DFT (PBEsol) run on NbMo5N6 [C2/m], +1.5% uniaxial strain parallel to [001] finished: cell volume per atom = 10.0 Å3/atom
GFN1-xTB (tight binding) run on WSSe [R3m] finished: cell volume per atom = 17.7 Å3/atom
DFT (PBE) run on MnFe2Co [Pmmm] (remark: doubtful) finished: cell volume per atom = 11.1 Å3/atom
DFT (PBEsol) run on ferberite (FeWO4), moments aligned ferromagnetically finished: cell volume per atom = 10.8 Å3/atom; vs experimental value: FeWO4 (P2/c): volume 11.31 Å³/atom (diffraction)
DFT (PBEsol) run on Ni [Fm-3m] finished: cell volume per atom = 10.4 Å3/atom; vs experimental value: volume 10.94 Å³/atom (diffraction)
DFT (PBE) run on NbZr2CN2 [P3m1] finished: cell volume per atom = 11.9 Å3/atom
MEAM (force field) run on CoNi [R-3m] finished: cell volume per atom = 11.0 Å3/atom
MACE-MPA-0 (machine-learned potential) run on V2CO [R-3m] finished: cell volume per atom = 10.8 Å3/atom